First-principles data

Crystal, Symmetry, Method, Volume [Å³/atom], experiment
CuBiSe2, "Pnma, No. 62", r2SCAN+D4, 25, -
Mn2UP2, "Pnma, No. 62", PBE, 15, -
MnCr3B2, "Fdd2, No. 43", r2SCAN, 9, -
MnSeO3, Cc, r2SCAN+U, 13, "MnSeO3 (P21/c): volume 14.76 Å³/atom (293 K, diffraction)"
Cs2NaEuBr6, Fm-3m, r2SCAN+rVV10, 36, -
Er2MgGe2, P4/mbm, r2SCAN, 22, -
VNCl, "Pmmn, No. 59", r2SCAN+rVV10, 15, -
W2YRbO8, "P4/nnc, No. 126", HSE06, 16, -
AuYGe, "P63mc, No. 186", r2SCAN, 21, volume 20.52 Å³/atom (diffraction)
InTi3, "Pmmn, No. 59", r2SCAN, 18, -
TiMnIr4Al2, P4/mmm, r2SCAN+rVV10, 14, -
CrLaLi3N3, "R-3, No. 148", r2SCAN, 11, -
BeK4Te3O12, "R-3m, No. 166", r2SCAN, 14, -
CuScW2O8, C2/m, r2SCAN, 25, -
PdRhEu2, "Amm2, No. 38", PBE, 24, -
NaErS2O8, "P21/m, No. 11", r2SCAN0, 12, volume 12.70 Å³/atom (diffraction)
Mn3LiO6, "C2/m, No. 12", r2SCAN+U, 11, -
CuRbS, "P42/m, No. 84", r2SCAN, 25, -
NH4NbCl3, "P21/m, No. 11", r2SCAN+rVV10, 14, -
La3Zn11, Immm, PBE, 20, -
PuBiTe, "I4/mmm, No. 139", r2SCAN+rVV10, 30, -
CrTi2S4, C2/m, r2SCAN, 17, -
GaV3N, "Cmcm, No. 63", r2SCAN, 12, -
BiKCsAs, "P212121, No. 19", r2SCAN+rVV10, 39, -